First-principles data

O<sub>5</sub>TiW [Pm, No. 6] (on the lattice of HfWO5) was studied in RPBE, where its theoretical band gap equals 1.10 eV. A two-dimensional crystal of AsMn<sub>2</sub>PS<sub>6</sub> (+1.5% biaxial strain in its plane) was studied in DFT (PBEsol), where its theoretical band gap equals 0.20 eV. LuO<sub>3</sub>Y [P3m1, No. 156] was studied in DFT (PBEsol), where its theoretical band gap equals 4.16 eV. TiGe [F-43m] was studied in HSE06 hybrid DFT (remark: doubtful: the step to a band edge, which was taken from another method's bands, may not hold here), where its theoretical band gap equals 0.65 eV. GeN<sub>8</sub>Si<sub>2</sub>Sn<sub>3</sub> [Pm, No. 6] (-3.6% biaxial strain in the (001) plane, other dimensions held) was studied in DFT (PBEsol), where its theoretical band gap equals 1.06 eV. NiPd [P-3m1, No. 164] (-1% biaxial strain in the (0001) plane) was studied in r2SCAN meta-GGA, where its theoretical band gap equals 0.00 eV. MgZn3S2Se2 [Pm] (+2.4% shear strain between [001] and [100]) was studied in HSE06+D3(BJ), where its theoretical band gap equals 2.71 eV. CuInO<sub>6</sub>Si<sub>2</sub> [C2/c, No. 15] was studied in LDA+U, where its theoretical band gap equals 1.63 eV. C<sub>2</sub>SiTa [P-4m2, No. 115] was studied in PW91, where its theoretical band gap equals 0.00 eV. BNb<sub>2</sub> [I4/mcm, No. 140] was studied in DFT-LDA, where its theoretical band gap equals 0.00 eV. Within TPSS, Ca3CTe [Pm-3m] (-0.75% uniaxial strain along [001]) is found to have a theoretical band gap of 0.00 eV. Within DFT (PBEsol), HfN<sub>3</sub>NbZr [P3m1, No. 156] (+4.5% uniaxial strain along [0001]) is found to have a theoretical band gap of 0.00 eV. Experiment gives In0.5Ga0.5N (alloy, wurtzite, P63mc) a band gap of 1.75 eV (film, 295 K, optical absorption). Within DFT (PBE), GaInN<sub>2</sub> [R-3m, No. 166] is found to have a theoretical band gap of 0.41 eV. As<sub>3</sub>GaIn<sub>3</sub>Sb [Pmm2, No. 25] (+2% biaxial strain in the (001) plane) was studied in r2SCAN meta-GGA, where its theoretical band gap equals 0.00 eV. GeO<sub>4</sub>Ti [Cmmm, No. 65] was studied in HSE06 hybrid DFT, where its theoretical band gap equals 2.76 eV. ReS8W3 [P-6m2] (at 1.5 GPa) was studied in GFN1-xTB (tight binding) (remark: doubtful: it relaxed to a cell whose proportions differ from the given one's by over 8%), where its theoretical band gap equals 0.00 eV. Within PBE+rVV10L, CdSb<sub>4</sub>Te<sub>7</sub> [P-3m1, No. 164] (on the lattice of GeSb4Te7) is found to have a theoretical band gap of 0.00 eV. AlGa<sub>2</sub>P<sub>3</sub> [Cmc2<sub>1</sub>, No. 36] was studied in HSE06@PBE, where its theoretical band gap equals 2.31 eV. Cd<sub>2</sub>MgO<sub>6</sub>Zn<sub>3</sub> [Cm, No. 8] (+3.6% biaxial strain in the (100) plane) was studied in HSE06@PBE, where its theoretical band gap equals 2.02 eV. In the lab, SZn (P63mc) shows a band gap of 3.91 eV (2H, 2 K, gap at Gamma). Within PW91, wurtzite SZn [P6<sub>3</sub>mc, No. 186] is found to have a theoretical band gap of 2.02 eV. Measurements on O2Ti (anatase, I41/amd) find a band gap of 3.3 eV (approximate value). cubic O<sub>2</sub>Ti [Fm-3m, No. 225] was studied in PBEsol0, where its theoretical band gap equals 3.15 eV. Experimentally, unstrained O2Si (phase not stated) has a band gap of 9.0 eV (300 K). O<sub>2</sub>Si [Pna2<sub>1</sub>, No. 33] (-0.8% uniaxial strain along [001]) was studied in HSE06@PBE, where its theoretical band gap equals 7.55 eV. Within r2SCAN meta-GGA, PbSrPt2O6 [P-6m2] is found to have a theoretical band gap of 1.30 eV. When unstrained GeMo3 (Pm-3n) is measured, the band gap is 0 eV (a metal, no gap). Within DFT (PBEsol), A15 GeMo<sub>3</sub> (on the lattice of Mo3Si) is found to have a theoretical band gap of 0.00 eV. Within PBE0, Al<sub>3</sub>AsP<sub>2</sub> [Cm, No. 8] is found to have a theoretical band gap of 2.84 eV. Experiment gives unstrained BN (hexagonal layered, P63/mmc) a band gap of 6.08 eV (two-photon excitation spectroscopy). Within HSE06@PBE, h-BN (+0.75% uniaxial strain along [0001]) is found to have a theoretical band gap of 4.82 eV. Within DFT-LDA, As<sub>2</sub>GaIn<sub>3</sub>Sb<sub>2</sub> [Cm, No. 8] is found to have a theoretical band gap of 0.00 eV. Within DFT (PBEsol), Cd2SeS [P-4m2] (+1% uniaxial strain along [100]) is found to have a theoretical band gap of 0.67 eV. Within DFT (PBE), NiAu [P4/mmm] (spins alternating (100) planes) is found to have a theoretical band gap of 0.00 eV. Within r2SCAN meta-GGA, AuPdSn<sub>2</sub> [P3m1, No. 156] is found to have a theoretical band gap of 0.00 eV. InGaAsSb [Pmm2] (+2.4% biaxial strain in the (001) plane) was studied in DFT (PBE), where its theoretical band gap equals 0.00 eV. AlGa<sub>3</sub>InP<sub>5</sub> [R3m, No. 160] (+1.5% biaxial strain in the (0001) plane) was studied in HSE03, where its theoretical band gap equals 1.74 eV.